Within PBEsol, 3R-ScAgO2 is found to have a volume of 13.6 Å³/atom.

wurtzite zinc(II) sulfide in No. 186 (under biaxial strain of -1.5% in the (11-20) plane) was studied in CHGNet 0.3.0 (machine-learned potential), where its volume equals 20.0 Å³/atom. Experimentally, unstrained ZnS (P63mc) has a volume of 19.81 Å³/atom (diffraction).

Ir3AgCu2Al2 intermetallic in No. 47 was studied in PBEsol, where its volume equals 13.4 Å³/atom.

Within HSE06, AuPbAs in P213 is found to have a volume of 23.7 Å³/atom.